First-principles data

At the rev-vdW-DF2 level, a 2D slab of monoclinic BiSbSnTe$_4$ (space group P2$_1$/m, monoclinic) (1 monolayer) shows a valence band maximum below the vacuum level of 5.17 eV.

According to r2SCAN+D4, trigonal Cd$_2$MgTe$_3$ (space group P3m1, trigonal) (remark: doubtful: it includes the strain energy of another functional's geometry) has an enthalpy of formation of -0.70 eV per atom.

According to GGA-PBE, the (10-10) surface of Rb2SnF6 (space group P-3m1) (21.4 Å film) has an average nearest-neighbour interatomic distance of 2.216 Å, an extent of the slab's atomic coordinates along the surface normal of 19.47 Å and a minimum distance between any two atoms of 1.982 Å.

Experimentally, Ag (Fm-3m) has a bulk modulus of 101 GPa. At the PET-OMat-S (machine-learned potential) level, Ag shows an incompressibility of 87 GPa.

At the GGA-PBE level, a (11$\bar{2}$0) slab of rhombohedral AgCuLi$_4$Sb$_2$ (space group R3m, rhombohedral) (thickness t = 11.5 Å) (remark: doubtful: the gap is so narrow that the bands may be crossed or inverted) shows a calculated E$_{gap}$ of 0.12 eV.

According to GGA-PBE, trigonal AlAsB$_2$P$_2$ (space group P3m1, trigonal) has a static k value of 10.6.

At the GGA-PBEsol level, a neutral H interstitial in Mg3ZnO4 (space group R-3m) (32-atom cell) shows a maximum change in position of a host atom of 0.382 Å.

At the LDA level, a sheet of W2Mo2S7Se (space group Pm) (2 layers) shows a calculated E$_{gap}$ of 1.08 eV.

According to r2SCAN+SOC, a V$_{\mathrm{N}}^{×}$ center in hexagonal HfMoN$_2$ (space group P$\bar{6}$m2, hexagonal) (supercell of 36 atoms) has an electronic density of states near the Fermi level (within about 0.4 eV) of 0.444 states/eV per atom.

Experiment gives FeTe2 (Pnnm) a volume of 21.44 Å³/atom (diffraction). According to GGA-PBEsol, marcasite FeTe$_2$ (space group Pnnm, orthorhombic) has a volume per atom of 20.3 A^3/atom.

According to r²SCAN, a Ga$_{\mathrm{Mn}}$ center in ilmenite-type GeMnO$_3$ (space group R$\bar{3}$, rhombohedral) (1-in-8 replacement) (remark: doubtful: the moment doesn't fit the electron count, so bands are partly filled on this k-mesh) has a total spin moment per cell of 4.519 μB and a maximum spin magnetic moment on a single atom of 4.512 μB.

As measured, CW (P-6m2) has a work function of 3.6 eV (298 K). At the GGA-PBEsol level, a (10$\bar{1}$0) slab of hexagonal CW (space group P6$_3$/mmc, hexagonal) (thickness t = 12.6 Å) shows a work function of 4.57 eV.

According to GGA-PBEsol, rhombohedral La$_4$O$_{12}$Si$_3$ (space group R$\bar{3}$m, rhombohedral) has an enthalpy of formation of -3.23 eV per atom.

According to GGA-PBEsol, trigonal NiPtRu$_2$ (space group P3m1, trigonal) (remark: without LO-TO splitting) has a highest optical phonon frequency at Γ of 287 cm^-1.

At the mBJ level, tetragonal GeInNbO$_8$Si (space group I$\bar{4}$m2, tetragonal) shows a reciprocal of the direction-averaged inverse hole effective mass of 1.786 m0.

According to EAM (force field), a (100) slab of orthorhombic ordered Ti$_{0.5}$Zr$_{0.5}$ (space group Pmmn, orthorhombic) (thickness t = 10.7 Å) has a surface energy of 1.56 J/m2.

According to HSE06@PBE, a sheet of Sn5S3Se7 (space group Cm) (1 layer) (remark: doubtful) has a valence band maximum below the vacuum level of 6.53 eV.

At the r²SCAN level, Heusler Ru2TiSn (space group Fm-3m) shows an enthalpy of formation of -0.65 eV per atom.

According to GGA-PBEsol, a (11$\bar{2}$0) slab of rhombohedral AsGaInSb (space group R3m, rhombohedral) (thickness t = 6.5 Å) has a conduction band minimum below the vacuum level of 4.74 eV.

According to SevenNet-l3i5 (machine-learned potential), an In$_{\mathrm{Al}}^{×}$ center (site 1 of 3) in rhombohedral ordered In$_{0.5}$Al$_{1.5}$O$_3$ (space group R3, rhombohedral) (40-atom supercell, elemental reference states) has a ΔE$_f$ of 4.75 eV.

According to GGA-PBEsol, C substituting for N (site 1 of 2) in β-Ge3N4 (space group P63/m) (1 in 16) has a total spin moment per cell of 1 μB and a maximum spin magnetic moment on a single atom of 0.241 μB.

At the GGA-PBEsol level, a (100) film of Nb2C (about 11 Å thick, with Ta for the outermost Nb) shows a work function of 3.75 eV.

According to PET-OMat-S (machine-learned potential), a Sr$_{\mathrm{Y}}$ center in rhombohedral Al$_2$LaO$_6$Y (space group R32, rhombohedral) (1-in-4 replacement) has a ΔE$_{sub}$ of 2.31 eV.

At the GGA-PBEsol level, cubic B$_6$Eu (space group Pm$\bar{3}$m, cubic) shows an electronic density of states near the Fermi level (within about 0.4 eV) of 1.004 states/eV per atom, a spin polarisation of the electronic states near the Fermi level of 95.21 % and a maximum spin magnetic moment on a single atom of 6.480 μB.

In the lab, bulk BrNa (NaCl structure, Fm-3m) shows a band gap of 7.5 eV (approximate value). At the HSE06@PBE level, a (110) slab of rock-salt BrNa (thickness t = 8.4 Å) shows a calculated E$_{gap}$ of 4.83 eV.

At the GGA-PBEsol level, RbBa2PCl2 (space group P-6m2) (remark: doubtful) shows a reciprocal of the direction-averaged inverse hole effective mass of 5.491 m0.

According to LDA, rhombohedral Br$_6$SnZn (space group R3, rhombohedral) (remark: doubtful: it includes the strain energy of another functional's geometry) has an enthalpy of formation of -1.02 eV per atom.

According to PBE+D3(BJ), a V$_{\mathrm{S}}^{×}$ center (site 3 of 3) in trigonal ordered NbS$_{1.5}$Se$_{0.5}$ (space group P3m1, trigonal) (supercell of 24 atoms) has an avg. 1NN radial relaxation around the defect (+ outward, − inward) of 0.171 Å and a maximum change in position of a host atom of 0.326 Å.

At the B3LYP level, the (010) surface of wolframite-type ScTaO4 (space group P2/c) (17.0 Å film) shows a calculated E$_{gap}$ of 5.95 eV.

According to HSE03, a (11$\bar{2}$0) slab of trigonal Cd$_2$HgS$_2$Te (space group P3m1, trigonal) (thickness t = 8.6 Å) has a conduction band minimum below the vacuum level of 4.07 eV.

At the GGA-PBE level, a (110) slab of tetragonal ordered Hf$_{0.5}$Zr$_{0.5}$C (space group P4/mmm, tetragonal) (thickness t = 9.4 Å) shows a work function of 3.99 eV.

At the GGA-PBE level, TiBi2AlO6 (space group #148) shows an electronic density of states near the Fermi level (within about 0.2 eV) of 0.323 states/eV per atom.